Calculated properties

DFT (PBEsol) predicts that CsRb4I5 (Immm) has an average high-frequency dielectric constant of 2.871 and a directionally averaged long-wavelength refractive index of 1.694.

DFT (PBEsol) gives monoclinic LaLuNSeF (C2/m) a volume of 19.9 Å³/atom.

DFT (r2SCAN) gives tetragonal Hf3Ru2Pt (P4/mmm) a lowest zone-center optical phonon frequency (negative if imaginary) of 57.48 cm⁻¹.

DFT (PBEsol) gives tetragonal AuAg (P4/nmm) a DOS within ~0.2 eV of EF of 0.297 states/eV per atom, an average vF of 11.31 10⁵ m/s, a polarization-averaged intraband plasma energy of 8.593 eV, an intraband plasma energy for polarisation parallel to the basal plane of 8.765 eV, an intraband plasma frequency ωp (E ∥ c) of 8.238 eV and a directionally averaged resistivity–mean free path product of 8.867 10⁻¹⁶ Ω m². Experimentally, Au0.5Ag0.5 (alloy, Fm-3m) has a plasma energy of 9.02 eV (film, Drude term of a Drude plus two-critical-point model).

DFT (LDA) gives trigonal TaNb4VC3 (P3m1) (remark: doubtful: it includes the strain energy of another functional's geometry) a formation energy of -0.54 eV/atom.

DFT (r2SCAN) predicts that MgSc2SnN4 (I-42m) has a volume of 14.3 Å³/atom.

DFT (r2SCAN) gives MoSi5Ge6 (P3m1) a volume of 21.5 Å³/atom.

MACE-MPA-0 (machine-learned potential) predicts that tetragonal CsMg4PAs2 (P4/mmm) (ε_biax = +2% in the (100) plane) has a volume of 27.8 Å³/atom.

DFT (r2SCAN) predicts that Ba4Tl3InBi4 (Cm) (on the lattice of Ba4Tl3InSb4) has a calculated Eg^dir of 1.068 eV.

hybrid DFT (HSE06) gives triclinic NaAgHgGeSSe3 (P1) (ε_biax = -1% in the (010) plane) a lowest zone-center optical phonon frequency (negative if imaginary) of 27.46 cm⁻¹.

DFT (PBEsol) predicts that cubic Mn2CoGa (F-43m) (remark: doubtful) has a calculated energy band gap of 0.00 eV. Experimentally, it has a band gap of 0 eV (metallic, no gap).

hybrid DFT (HSE06) predicts that monoclinic Sn2Si8GeC (Cm) has a polycrystalline shear modulus in the Voigt-Reuss-Hill approximation of 63.37 GPa, an E_VRH of 154.7 GPa, an ω_max(Γ) of the simulation cell of 690.3 cm⁻¹, a mixing enthalpy with respect to P3m1 SnSi4C and P3m1 SnSi4Ge of 16.06 meV atom⁻¹, a Voigt-Reuss-Hill Poisson ratio ν_VRH of 0.221 and an empirically estimated Vickers hardness of 9.568 GPa.

r2SCAN+D3(BJ) gives monoclinic BiPS2I2 (Pm) (at the lattice parameters of BiPSe2I2) a calculated energy band gap of 1.01 eV.

DFT (r2SCAN) predicts that ScGa2AlN4 (P3m1) (-3% biaxial strain in the (0001) plane) has a volume of 11.4 Å³/atom.

DFT (r2SCAN) predicts that Mg2Cd2HgTe5 (R3m) has a harmonic average of the effective mass of holes over crystal directions of 0.233 m0.

hybrid DFT (HSE06) predicts that hexagonal SrCo3AlGa (P63/mmc) (remark: doubtful) has a K0 of 73 GPa.

DFT (LDA) predicts that hexagonal V4ZnC2S (P-6m2) has a volume of 11.0 Å³/atom.

SevenNet-0 (machine-learned potential) gives hexagonal LaScGa4 (P6/mmm) a volume of 20.7 Å³/atom.

r2SCAN+D3(BJ) gives ceria (CeO2) (Fm-3m) (+4.5% shear strain between [001] and [110]) a low-frequency dielectric constant of 27.4. In the lab, unstrained CeO2 (cubic, Fm-3m) shows a static permittivity of 26.

DFT (r2SCAN) predicts that monoclinic CsK2H6N3 (Cm) has a volume of 15.5 Å³/atom.

vdW-DF gives chalcopyrite CuBS2 (uniaxially strained by +1% along [110], zero transverse strain) a strain energy per atom of 0.801 meV atom⁻¹ and an applied uniaxial stress (σ > 0 for tension) of 1.646 GPa.

DFT (LDA) predicts that LaIrAl (P-62m) has a DOS within ~0.2 eV of EF of 0.752 states/eV per atom.

HISS predicts that orthorhombic Hg4SSe2Te (Pmm2) has a calculated Eg^dir of 0.157 eV.

DFT (LDA) gives orthorhombic Si2CGe (Pmn21) (+1.2% [010] uniaxial strain) a DOS within ~0.2 eV of EF of 0.161 states/eV per atom, a strain energy per atom of 1.574 meV atom⁻¹ and an applied uniaxial stress (σ > 0 for tension) of 2.726 GPa.

hybrid DFT (HSE06) predicts that orthorhombic AgAuCuSbSe4 (P222) (at the lattice parameters of AgAuCuSbTe4) has a calculated energy band gap of 0.00 eV.

DFT (PBEsol) predicts that rock-salt LaP has a polycrystalline shear modulus in the Voigt-Reuss-Hill approximation of 45.97 GPa, an E_VRH of 115.2 GPa, an elastic stiffness constant C11 of 179.5 GPa, an elastic stiffness constant C12 of 26.82 GPa, an elastic stiffness constant C44 of 32.31 GPa and an ω_max(Γ) of the simulation cell of 222.1 cm⁻¹.

DFT (LDA) gives CdZn2As2 (R-3m) a calculated energy band gap of 0.00 eV.

DFT (r2SCAN) gives monoclinic CaNi3ZnAl (P2/m) (-0.5% [100] uniaxial strain) a volume of 14.7 Å³/atom.

PET-OMAD-S (machine-learned potential) predicts that tetragonal Al4AsS3 (I4/mmm) has a K0 of 81 GPa.

hybrid DFT (HSE06) predicts that tetragonal LaY3Ag2 (P4/mmm) has a DOS within ~0.2 eV of EF of 0.940 states/eV per atom.

MACE-MPA-0 (machine-learned potential) predicts that orthorhombic ZnY2O4 (Cmcm) has a formation energy of -2.83 eV/atom.

HSE12 predicts that tetragonal BaAu2Ga2 (I4/mmm) (remark: without LO-TO splitting) has a maximum zone-center phonon frequency (no LO-TO splitting) of 163 cm⁻¹.